{"formula": "In2B2As3Sb", "sg": "Fmm2", "xc": "DFT-PBEsol", "D(E) averaged from about 0.2 eV below to about 0.2 eV above EF [states/eV per atom]": 0.098}
{"formula": "BaTa2Sb2O11", "sg": "Cm", "xc": "r²SCAN+rVV10", "calculated min. direct gap [eV]": 3.108}
{"formula": "coronene (C24H12)", "lab value": "C24H12 (P21/c): optical gap 2.8 eV (film, 100 nm, electron energy-loss spectroscopy)", "xc": "non-SCC DFTB+LJ (tight binding)", "calculated E_gap [eV]": 3.0}
{"formula": "dimagnesium silicate (Mg2SiO4)", "sg": "P-3m1", "case": "(0001) in-plane biaxial strain of -2.4%", "xc": "rMS-RPBEl", "electron band mass [m_0]": 0.41}